Computed values

In experiments on PtFe3 (Pm-3m), the volume is 14.49 Å³/atom (diffraction).
Task: estimate the HSE06 hybrid DFT result for L12-ordered PtFe₃.
Answer: atomic volume 13.5 A^3/atom

Q: What does HISS give for tetragonal CuHf (P4/nmm)?
A: The K0 is 130 GPa.

Q: What does DFT (PBEsol) give for rhombohedral AgYOS (R3̄m)?
A: The me* is 0.38 m_0.

Task: estimate the HSE06 hybrid DFT result for tetragonal GaNb₂Sb₃ (P4̄m2).
Answer: E_form -0.39 eV atom⁻¹

Task: estimate the r2SCAN meta-GGA result for Pt3P2 (P-4m2).
Answer: ρλ product along [001] 12.33 10⁻¹⁶ Ω m²

Q: What does HSE06 hybrid DFT give for NbTaRuC (P-6m2)?
A: The DOS near EF (about ±0.2 eV) is 0.488 states/eV per atom.

Experiment gives BaNb2O6 (C2221) a band gap of 3.77 eV (powder, diffuse reflectance).
Task: estimate the evGW0@r²SCAN result for monoclinic barium metaniobate (C2/m).
Answer: calculated band-gap energy 5.73 eV

Q: What does DFT (PBEsol) give for trigonal SnLiNaF₆ (P312)?
A: The me* is 0.72 m_0.

Task: estimate the r2SCAN meta-GGA result for VAlC2 (P3m1).
Answer: in-plane ρ0 × λ (⊥ c) 19.75 10⁻¹⁶ Ω m² and ρλ product along [001] 20.95 10⁻¹⁶ Ω m²

Q: What does DFT (PBEsol) give for tetragonal SnMg₂SrSi (I4mm)?
A: The ρ(300 K) is 46.5 μΩ-cm.

Q: What does PET-OMat-S (machine-learned potential) give for trigonal PtRbCsC₂ (P3m1)?
A: The atomic volume is 28.6 A^3/atom.

Q: What does evGW0@PBEsol give for monoclinic ZrHf₂Se₅S (Cm)?
A: The calculated band-gap energy is 1.24 eV.